First-principles data

Task: estimate the TM result for tetragonal FePtPdNi5 in P4/mmm, No. 123.
Answer: electronic DOS in a window of about ±0.2 eV centered on the Fermi energy 1.000 states/eV per atom, degree of spin polarisation around EF -59.74 % and max. atomic spin moment ms 2.918 Bohr magnetons

Q: What does CHGNet 0.3.0 (machine-learned potential) give for cubic FeCo7 in Fm-3m, No. 225 (biaxial ε∥ = -2%, (001) plane)?
A: The V/N is 10.7 Å3/atom.

Q: What does rev-vdW-DF2 give for trigonal W3VS7Te in P3m1, No. 156 (magnetic moments reversed on every other (10-10) plane)?
A: The electronic DOS in a window of about ±0.4 eV centered on the Fermi energy is 0.260 states/eV per atom, the max. atomic spin moment ms is 0.001 Bohr magnetons and the ΔE with respect to the FM-initialized state is 48.70 meV per V atom.

Task: estimate the rSCAN result for trigonal In2Al4As5Sb in P3m1, No. 156.
Answer: formation energy -0.45 eV atom⁻¹

Q: What does optB86b-vdW give for tetragonal SrIr2P2 in I4/mmm, No. 139?
A: The electronic DOS in a window of about ±0.2 eV centered on the Fermi energy is 0.395 states/eV per atom.

Task: estimate the DFT (PBEsol) result for rhombohedral Ca4ZnS5 in R-3m, No. 166 (lattice parameters set to Ca4ZnSe5 values).
Answer: reciprocal of the direction-averaged inverse hole effective mass 0.553 m0

Q: What does MS0 give for Ti3AlN2 MAX phase (remark: doubtful: it includes the strain energy of another functional's geometry)?
A: The formation energy is -1.43 eV atom⁻¹.

Q: What does DFT (PBEsol) give for triclinic Ag3AuHg2O8 in P-1, No. 2 (under uniaxial strain of -2% in the [100] direction)?
A: The calculated direct band gap is 0.766 eV.

Task: estimate the TM result for tetragonal SrMg6Al2 in P4/mmm, No. 123 (remark: doubtful).
Answer: electronic DOS in a window of about ±0.2 eV centered on the Fermi energy 0.385 states/eV per atom

Task: estimate the r²SCAN+rVV10 result for PtB in Cmcm.
Answer: electronic DOS in a window of about ±0.2 eV centered on the Fermi energy 0.335 states/eV per atom and mean Fermi velocity ⟨vF⟩ 5.892 10⁵ m/s

Q: What does DFT (r2SCAN) give for tetragonal Pt2Ni3 in I4/mmm, No. 139?
A: The V/N is 12.6 Å3/atom.

Task: estimate the DFT-LDA result for monoclinic Sb4S3Te3 in Cm, No. 8.
Answer: electron band mass 0.26 m0

Task: estimate the DFT (PBEsol) result for cubic BaVS3 in Pm-3m, No. 221 (external pressure of 2 GPa).
Answer: lattice constant a 4.638 Å, ρ 4.736 g/cm³, mean distance to the closest neighbouring atom 2.511 Å, min. V–1NN distance 2.319 Å, largest V–ligand distance in the first coordination shell 2.319 Å and ΔV/V -2.152 %
As measured, BaVS3 (hexagonal, P63/mmc) at ambient pressure has a density of 4.28 g/cm³ (X-ray diffraction).

Q: What does DFT (r2SCAN) give for tetragonal VS in I41md, No. 109 (lattice parameters set to NbS values)?
A: The calculated band-gap energy is 0.00 eV.

Task: estimate the HISS+SOC result for monoclinic C12H30I4N2 in C2/m, No. 12 (external pressure of 3 GPa).
Answer: calculated direct band gap 3.090 eV

Q: What does r²SCAN+D3(BJ) give for TiNBr in R-3m?
A: The V/N is 16.1 Å3/atom.
In experiments on TiNBr (Pmmn), the volume is 18.26 Å³/atom (diffraction).

Q: What does DFT (PBEsol) give for rhombohedral Sc2InS in R-3m, No. 166?
A: The V/N is 20.2 Å3/atom.

Q: What does DFT (PBEsol) give for Ag2SnSe3 in Cmc21 (-1.5% biaxial strain in the (001) plane)?
A: The V/N is 26.6 Å3/atom.

Task: estimate the PET-OMat-S (machine-learned potential) result for MgSiBi2 in P4/mmm.
Answer: V/N 25.8 Å3/atom

Q: What does DSH give for trigonal GeC in P3m1, No. 156?
A: The calculated band-gap energy is 2.86 eV.

Task: estimate the DFT (PBEsol) result for cubic Zr6CuZn in Pm-3, No. 200.
Answer: formation energy -0.09 eV atom⁻¹

Q: What does vdW-DF3-opt1 give for hexagonal Ta2WZrSe8 in P-6m2, No. 187 (remark: doubtful: it includes the strain energy of another functional's geometry)?
A: The formation energy is -0.82 eV atom⁻¹.

Task: estimate the DFT-LDA result for orthorhombic In2CuMnS4 in Amm2, No. 38.
Answer: V/N 21.3 Å3/atom

Task: estimate the DFT (r2SCAN) result for tetragonal Ca3Hf2S7 in I4/mmm, No. 139.
Answer: reciprocal of the direction-averaged inverse hole effective mass 0.668 m0

Task: estimate the rMS-RPBEl result for cubic HfPdNiGa in F-43m, No. 216.
Answer: formation energy -0.66 eV atom⁻¹

Q: What does TPSSh give for monoclinic In3GaS4 in Cm, No. 8 (biaxial ε∥ = +2%, (100) plane)?
A: The calculated direct band gap is 1.169 eV.

Q: What does PBEsol+DMFT give for tetragonal V4ZrC4 in I4/m, No. 87?
A: The largest lasting magnetic moment of any d shell in the paramagnetic regime is 0.111 Bohr magnetons, the maximum instantaneous local moment of a d shell is 1.733 Bohr magnetons and the quasiparticle mass renormalization is 1.159.

Q: What does OFR2 give for BaIrIn2 in Cmcm?
A: The electronic DOS in a window of about ±0.2 eV centered on the Fermi energy is 0.512 states/eV per atom.

Task: estimate the r²SCAN+rVV10 result for monoclinic HfSn2Se6 in C2/m, No. 12.
Answer: ρ 6.259 g/cm³, mean distance to the closest neighbouring atom 2.691 Å, lattice constant a 14.28 Å, lattice parameter b 3.797 Å, unit-cell edge length c 9.019 Å and conventional unit-cell parameter β 105.0 degrees

Task: estimate the DFT (r2SCAN) result for tetragonal Nb7Cr in I4/mmm, No. 139.
Answer: electronic DOS in a window of about ±0.2 eV centered on the Fermi energy 1.299 states/eV per atom

Task: estimate the vdW-DF-cx result for tetragonal Ta2Pt9Ni in P4/mmm, No. 123.
Answer: magnetization M 0.04 μB/atom

Q: What does CAM-B3LYP give for monoclinic CsVAs2O7 in C2, No. 5 (biaxial ε∥ = +1.5%, (010) plane)?
A: The magnetization M is 0.18 μB/atom.